beta-sodium disulfide [P6_3/mmc] by PBE+D4 → V/N 21.9 Å^3/atom [lab value: NaS (R-3m): volume = 26.23 Å³/atom (diffraction)]
calcite-type iron borate, +0.8% strain applied along the [0001] axis by MACE-MPA-0 (machine-learned potential) (remark: not the ground state) → V/N 9.4 Å^3/atom [lab value: unstrained FeBO3 (R-3c): volume = 8.95 Å³/atom (diffraction)]